Crystal  Symmetry  System  Functional  Remark  Result  measured
Mg₅In₂Sn₂  -  (001)-oriented film, about 12 Å thick (on the ordered crystal's own axes), with Al for the outermost In  HSE06 hybrid DFT  doubtful  average DOS within approximately ±0.2 eV of the Fermi level 0.322 states/eV per atom  -
BaFeRhP₂  I4̄m2, #119  neutral Rh on the Fe site (RhFe), 25-atom cell, from the pure elements  r2SCAN+rVV10  doubtful: it includes the strain energy of another functional's geometry  E_f -1.2 eV  -
ordered Sr₃Si₀.₅Ge₀.₅O  Pmn2₁, #31  -  PBE0-1/3  doubtful: it includes the strain energy of another functional's geometry  ΔH_mix relative to Sr₃SiO (Pnma) and Sr₃GeO (Pnma) -0.098 meV atom⁻¹  -
ZnGa₈Al₂  P4/mmm, #123  neutral Al monovacancy (VAl), 33-atom cell, from the pure elements  HSE06 hybrid DFT  doubtful: it includes the strain energy of another functional's geometry  E_f -0.1 eV  -
SrPb₃Ti₄O₁₂  Amm2, #38  Pb-site In (InPb) (site 1 of 3), 1 in 6  r2SCAN meta-GGA  -  net spin magnetization integrated over the cell 1 μB; highest spin moment of any atom 0.244 μB  -
InS (indium(II) sulfide)  Pnnm, #58  -  rev-vdW-DF2  -  calculated widest band gap in the vicinity of the Fermi level 1.331 eV; calculated HOMO-LUMO gap 1.331 eV  band gap 2.11 eV (orthorhombic, single crystal, 10 K, optical absorption)
Ca₄Mg  I4/m, #87  (001) face, 10.0 Å film  r2SCAN+rVV10  -  average DOS within approximately ±0.2 eV of the Fermi level 1.106 states/eV per atom  -
FePd₃  R3̄m, #166  (112̄0) face, 6.8 Å film  EAM (force field)  -  specific surface energy 1.8 J/m2  -
Ti₄Co₃Pd  R3̄m, #166  (112̄0) face, 8.5 Å film  MACE-MPA-0 (machine-learned potential)  -  specific surface energy 1.6 J/m2  -
CdGa₂Se₂Te₂  P1, #1  Ga-site Ge (GeGa) (site 1 of 2), 1 in 10  DFT (PBEsol)  doubtful: the moment doesn't fit the electron count, so bands are partly filled on this k-mesh  net spin magnetization integrated over the cell 0.893 μB; highest spin moment of any atom 0.123 μB  -
half-Heusler TiPtGe  F4̄3m, #216  Ti-site Na (NaTi), 1 in 8  HSE06 hybrid DFT  -  calculated widest band gap in the vicinity of the Fermi level 1.141 eV; calculated HOMO-LUMO gap 0.000 eV  -
Zr₂Ni₄ZnAl  P3̄m1, #164  (101̄0) face, 3.5 Å film  DFT-LDA  doubtful: it includes the strain energy of another functional's geometry  specific surface energy 2.8 J/m2  -